First-principles data

ScVNi₂Sn₂ intermetallic [R3m, rhombohedral]
functional: r2SCAN's bands fitted to HSE06's (with spin-orbit coupling)
Eg of the adopted band structure in HSE06 with spin-orbit interaction: 0.58 eV

Ba2ThTiO6 [P4/mmm]
functional: HSE06 with independent particles
Abbe number from the HSE06 band structure: 27.4
electronic dielectric constant ε∞ (HSE06, IPA): 4.20
α at 193 nm based on the HSE06 electronic structure: 57.40 per μm

manganese iron germanide (Mn₃FeGe₂) [Ibam, orthorhombic]
functional: r2SCAN meta-GGA
total magnetic moment per atom: 0.00 Bohr magnetons per atom

Mg₂ZrIr₃ intermetallic [Cmmm, orthorhombic]
functional: r2SCAN meta-GGA
average volume per atom: 15.8 Å³ per atom

anti-rutile Ti₂N
functional: r2SCAN, harmonic
minimum optical phonon frequency at q = 0 (r2SCAN, imaginary given as negative): 78 1/cm
r2SCAN maximum zone-center phonon frequency without the nonanalytic correction: 642 1/cm
ω_min at cell-doubling q-points (r2SCAN, negative if imaginary): 143 1/cm
r²SCAN minimum phonon frequency (negative if imaginary, otherwise set to 0): 0 1/cm
highest lattice vibrational frequency from the r2SCAN meta-GGA: 642 1/cm
avg. phonon freq. (DFT, r2SCAN): 360 1/cm

monoclinic NbTe₂ [C2/m, monoclinic]
functional: optB86b-vdW
average volume per atom: 26.2 Å³ per atom
measured: volume = 26.20 Å³/atom (diffraction)

Sc3AsTe2 [R-3m]
functional: r2SCAN+rVV10
average volume per atom: 23.5 Å³ per atom

Ag₂MgSiTe₄ [I-42m, tetragonal]
functional: r2SCAN+rVV10
modulus of elasticity in shear: 14 GPa
modulus of elasticity: 37 GPa